Task: estimate the DFT-LDA result for Hf₃TiN₄ (space group R3̄m) ((101̄0)-plane biaxial strain: +2.4%).
Answer: average DOS within approximately ±0.2 eV of the Fermi level 0.344 states/eV per atom

Task: estimate the DFT (PBEsol) result for BaCaTi₂O₆ (space group P4/mmm) (remark: doubtful).
Answer: mh* (harmonic average over directions) 1.154 m_0

Q: What does GFN1-xTB (tight binding) give for W₃MoSe₈ (space group Pmm2) (+1.6% uniaxial deformation along [100], cell otherwise fixed)?
A: The calculated minimum vertical band gap is 1.459 eV.

Q: What does DFT (PBEsol) give for wurtzite AlP (space group P6₃mc)?
A: The calculated minimum vertical band gap is 2.312 eV.
When AlP (F-43m) is measured, the smallest direct gap is 3.62 eV.

Q: What does GW (G0W0@PBEsol) give for cubic SrSnO3 (space group Pm-3m)?
A: The calculated bandgap is 3.02 eV.
Experimentally, SrSnO3 (Pnma) has a band gap of 3.9 eV (powder, 295 K, UV-Vis-NIR reflectance).

Task: estimate the DFT (PBEsol) result for ZrSi2C2Sn (space group Imm2) (on the lattice of GeSi2C2Sn).
Answer: average DOS within approximately ±0.2 eV of the Fermi level 0.586 states/eV per atom

Task: estimate the rev-vdW-DF2 result for Ge₂SiC (space group P3m1) (under an applied pressure of 1.5 GPa).
Answer: cell length a 3.014 Å, c 8.216 Å, theoretical density 4.761 g/cm3, average nearest-neighbor distance ⟨dNN⟩ 2.057 Å, shortest C–neighbor distance in the first coordination shell 1.845 Å and longest C–X distance (X = first-shell neighbor) 2.031 Å

Task: estimate the PBEsol0 result for LaCuOSe (space group P4/nmm) ((110)-plane biaxial strain: -0.5%).
Answer: calculated minimum vertical band gap 3.337 eV
When unstrained LaCuOSe (P4/nmm) is measured, the band gap is 2.8 eV (powder, diffuse reflectance absorption edge).

Task: estimate the HSE06 hybrid DFT result for Ga₃NPAs (space group P3m1).
Answer: calculated bandgap 0.00 eV

Task: estimate the PET-OMAD-S (machine-learned potential) result for Cd2STe (space group P3m1) (-0.75% biaxial strain in the (0001) plane).
Answer: lowest q = 0 optical phonon frequency ν_opt (minus sign if imaginary) 17.16 cm⁻¹

Q: What does DFT (PBE) give for rock-salt TiN (space group Fm3̄m)?
A: The cell length a is 4.248 Å, the theoretical density is 5.363 g/cm3, the average nearest-neighbor distance ⟨dNN⟩ is 2.124 Å, the shortest N–neighbor distance in the first coordination shell is 2.124 Å and the longest N–X distance (X = first-shell neighbor) is 2.124 Å.
When it is measured, a = 4.242 Å (X-ray diffraction) and the density is 5.43 g/cm³ (theoretical density).

Q: What does PET-OMat-S+D3(BJ) (machine-learned potential) give for In5ScN6 (space group P31m)?
A: The B0 is 129 GPa.

Q: What does DFT (PBEsol) give for tetragonal SrZrO₃?
A: The average volume per atom is 13.7 A^3/atom.
Experiment gives SrZrO3 (Pnma) a volume of 13.79 Å³/atom (diffraction).

Task: estimate the TPSS result for HfPtS₄ (space group P2/m) (uniaxial strain ∥ [001]: +1.6%).
Answer: mh* (harmonic average over directions) 0.635 m_0

Q: What does r2SCAN meta-GGA give for Ge₂SSe₃ (space group C2) (+1.6% uniaxial deformation along [001], cell otherwise fixed)?
A: The E_strained − E_unstrained is 0.877 meV per atom and the uniaxial stress (tension positive) is 0.636 GPa.

Task: estimate the SevenNet-l3i5 (machine-learned potential) result for Au₂AgPd (space group P6̄m2).
Answer: lowest q = 0 optical phonon frequency ν_opt (minus sign if imaginary) 41.45 cm⁻¹

Q: What does PET-OMat-S (machine-learned potential) give for GaAlN₂ (space group Pmn2₁)?
A: The Voigt–Reuss–Hill shear modulus is 117.9 GPa, the Young's modulus (Voigt–Reuss–Hill average) is 290.3 GPa, the Poisson's ratio (Voigt–Reuss–Hill average) is 0.231, the hardness (Vickers, empirical estimate) is 17.80 GPa, the polycrystalline P-wave velocity is 8.533 km s⁻¹ and the aggregate shear-wave velocity VS is 5.045 km s⁻¹.

Q: What does MACE-MPA-0 (machine-learned potential) give for Zn₄Bi₃Sb (space group P6̄m2)?
A: The enthalpy of formation is 0.09 eV/atom.

Task: estimate the DFT (PBEsol) result for galena (PbS) (space group Fm3̄m) (uniaxial strain ∥ [111]: +2.4%).
Answer: average volume per atom 25.8 A^3/atom
Experiment gives unstrained PbS (Fm-3m) a volume of 26.15 Å³/atom (diffraction).

Task: estimate the PET-OMat-S (machine-learned potential) result for Ge₃Si₃N₈ (space group C2) (remark: without LO-TO splitting).
Answer: top zone-centre optical mode 893 cm⁻¹

Q: What does RPBE give for PdAg (space group Pm)?
A: The average DOS within approximately ±0.2 eV of the Fermi level is 0.531 states/eV per atom.

Q: What does DFT (PBEsol) give for GaLuO₃ (space group R3̄)?
A: The B0 is 184 GPa.

Task: estimate the DFT (PBEsol) result for Ag₂CuIn (space group P4/mmm).
Answer: average DOS within approximately ±0.2 eV of the Fermi level 0.288 states/eV per atom, Fermi velocity averaged over the Fermi surface 11.54 10⁵ m/s, Voigt–Reuss–Hill shear modulus 26.25 GPa, Young's modulus (Voigt–Reuss–Hill average) 73.02 GPa, elastic modulus C11 129.4 GPa and elastic modulus C12 119.8 GPa

Task: estimate the PET-MAD-S 1.6 (machine-learned potential) result for ZrN (space group P6₃/mmc).
Answer: average volume per atom 12.0 A^3/atom
As measured, ZrN (Fm-3m) has a volume of 11.99 Å³/atom (diffraction).

Q: What does DFT (PBE) give for VTaC₂ (space group P2/m)?
A: The average volume per atom is 10.2 A^3/atom.

Q: What does DFT (PBE) give for WPt₃ (space group I4/mmm) ((001)-plane biaxial strain: -0.75%)?
A: The lowest q = 0 optical phonon frequency ν_opt (minus sign if imaginary) is 103.0 cm⁻¹.

Task: estimate the DFT (PBE) result for an atomically thin sheet of VSe₂ (remark: doubtful).
Answer: average DOS within approximately ±0.2 eV of the Fermi level 0.486 states/eV per atom, spin polarization near the Fermi level -14.63 % and max. atomic spin moment ms 0.744 μ_B

Q: What does DFT (PBE) give for Re₃B (space group Cmcm)?
A: The average DOS within approximately ±0.2 eV of the Fermi level is 0.571 states/eV per atom.

Q: What does SevenNet-0 (machine-learned potential) give for cubic K₂SiF₆?
A: The enthalpy of formation is -3.13 eV/atom.
Measurements on K2SiF6 (Fm-3m) find a formation enthalpy of -2956 kJ/mol (298 K).

Q: What does DFT (PBEsol) give for Sr₂Y₂CP₂ (space group P6̄m2) (uniaxial strain ∥ [11̄00]: -1.5%)?
A: The cell length a is 4.096 Å, the c is 12.43 Å, the theoretical density is 3.880 g/cm3, the average nearest-neighbor distance ⟨dNN⟩ is 2.714 Å, the shortest Y–neighbor distance in the first coordination shell is 2.372 Å and the longest Y–X distance (X = first-shell neighbor) is 2.903 Å.

Q: What does PET-OMat-S (machine-learned potential) give for PbNi₃S₄ (space group Pmmm) (remark: without LO-TO splitting)?
A: The top zone-centre optical mode is 403 cm⁻¹.

Q: What does WC give for TiMoN2 (space group P-3m1) (on the lattice of HfMoN2)?
A: The average DOS within approximately ±0.2 eV of the Fermi level is 0.311 states/eV per atom.